* Ba8Sr8Ti15GeO48 in I4mm, (001)-oriented surface: DFT (r2SCAN) (remark: may be polar) specific surface energy 1.29 J/m^2
* SnTe in Pnma: r²SCAN+rVV10 calculated band gap E_g 0.28 eV; vs experimental value: SnTe (NaCl type, Fm-3m): band gap = 0.18 eV (300 K)
* clinopyroxene MgGeO3: DFT (r2SCAN) crystal elongation from the Wulff construction 1.19, Wulff shape flatness 1.19, area fraction of the dominant facet family in the Wulff shape 44 %, ⟨γ⟩_Wulff 1.15 J/m^2, formation energy at a particle size of 5 nm -2.244 eV/atom, sphericity Ψ of the equilibrium particle shape 0.898
* scandium indium oxide (Sc3InO2) in Pmmn: r²SCAN+rVV10 ρ 4.39 g/cc, energy above the lowest-energy combination of other phases 84 meV/atom, cohesive energy 5.83 eV/atom, total density of states (TDOS) at E_F 0.32 per eV per atom
* Sr2PO3N in Pnma: DFT (r2SCAN) ρ 4.57 g/cc, energy above the lowest-energy combination of other phases -46 meV/atom, cohesive energy 5.53 eV/atom
* Ruddlesden-Popper Ba2PbO4 in I4/mmm, (110) surface: DFT (r2SCAN) specific surface energy 0.76 J/m^2
* ScIn8(AsF6)7F6 in R-3: DFT (r2SCAN) net spin moment 0.00 μB/atom
* ordered ZnTe0.8Se0.2 in P3m1, antimony replacing tellurium (Sb(Te)): the study of a defect (r²SCAN+rVV10, against HSE06's band edges, with one trapped carrier's self-interaction removed) defect formation energy (DFE) with E_F at the center of the band gap, under defect-favoring growth conditions 0.59 eV
* FeHf15N8 in Imm2: DFT (r2SCAN) ρ 13.02 g/cc, energy above the lowest-energy combination of other phases 133 meV/atom, cohesive energy 7.00 eV/atom, total density of states (TDOS) at E_F 0.38 per eV per atom
* A15 Cr3Ir, (210)-oriented surface: DFT (r2SCAN) specific surface energy 2.40 J/m^2
* Ca2Mg(CO3)3 in P31c, (10-10)-oriented surface: r²SCAN+rVV10 electron affinity χ from a semilocal functional 0.83 eV, semilocal ionization energy 6.16 eV
* Ca3Ni2In3 intermetallic in P-62m, (11-21)-oriented surface, slab: large: RPBE E_ad of H using RPBE -0.477 eV, DFT-RPBE CO adsorption energy -0.96 eV, ΔE(*H) − ΔE(*CO) (GGA-RPBE) 0.48 eV
* hafnium gold nitride (Hf3AuN) in Cmcm: DFT (r2SCAN) shear modulus 93 GPa, Young modulus 239 GPa
* rubidium iridium antimonide (RbIr2Sb2) in I4/mmm, interstitial sulfur atom (S(i)): r²SCAN+rVV10 S binding energy (one added atom) 0.34 eV, effective volume of one added sulfur atom 35.9 Å³, change in the cell's net magnetic moment due to a single sulfur interstitial 0.00 μ_B
* neodymium gallium telluride (NdGaTe2) in R-3m: DFT (r2SCAN) formation energy -1.08 eV/atom
* ZnSnP14 in Pnma: hybrid DFT (HSE06) net spin moment 0.00 μB/atom
* Fe2Pt3Al intermetallic in Cmmm, (131)-oriented surface: DFT (r2SCAN) E_vac − E_F 4.67 eV
* magnesium mercury ruthenium sulfide (Mg3Hg12RuS16) in I-43m, (310)-oriented surface: DFT (r2SCAN) (remark: perhaps lowered by a distortion) specific surface energy 0.34 J/m^2
* Sc2InN in P63/mmc: DFT (PBEsol) formation energy -1.29 eV/atom
* Ba8Nb7ReO28 in Cm: DFT (r2SCAN) shear modulus 13 GPa, Young modulus 37 GPa
* potassium manganese chromium oxide (K3MnCrO8) in R3m: hybrid DFT (HSE06) calculated smallest direct gap 2.10 eV
* AuCu3-type ScGa3: DFT (r2SCAN) ⟨γ⟩_Wulff 0.877 J/m^2, area fraction of the dominant facet family in the Wulff shape 82 %, Wulff shape flatness 1, crystal elongation from the Wulff construction 1, sphericity Ψ of the equilibrium particle shape 0.91, formation energy at a particle size of 5 nm -0.391 eV/atom
* strontium lutetium niobium oxide (Sr2LuNbO6) in P2_1/c, (10-1)-oriented surface: DFT (r2SCAN) specific surface energy 1.26 J/m^2
* Ra2CuScO4 in P4/mmm: DFT (r2SCAN) formation energy -2.71 eV/atom
* B1 MnO: r²SCAN+U maximum local moment m_max 4.25 μ_B, magnetization 0.00 T, lowest energy among non-FM spin configurations, referenced to FM -71 meV per magnetic atom; vs experimental value: ordered moment = 4.61 μB (for Mn, at 2 K, by neutron diffraction, on a powder)
* MgAuIn intermetallic in F-43m: r²SCAN+rVV10 formation energy -0.43 eV/atom
* Sr8Pa3RuF44 in P1: hybrid DFT (HSE06) calculated smallest direct gap 2.63 eV
* LaPdCd2 intermetallic in Cmcm, (112)-oriented surface: DFT (r2SCAN) E_vac − E_F 3.58 eV
* Y4Ag3In intermetallic in R-3m: DFT (r2SCAN) formation energy -0.40 eV/atom
* UCo4B in P6/mmm, (21-31) surface: DFT (r2SCAN) specific surface energy 2.44 J/m^2
* AgBiI4 in Imma: hybrid DFT (HSE06) calculated smallest direct gap 2.07 eV; vs experimental value: AgBiI4 (alloy, Fd-3m): smallest direct gap = 1.8 eV (film, UV-vis absorption)
* α-Ta2C in P-3m1, face: (0 1 1), rich: C: DFT (r2SCAN) γ_(011) (most stable termination, C-rich limit) 2.69 J/m^2, (011) work function (most stable termination, C-rich limit) 4.46 eV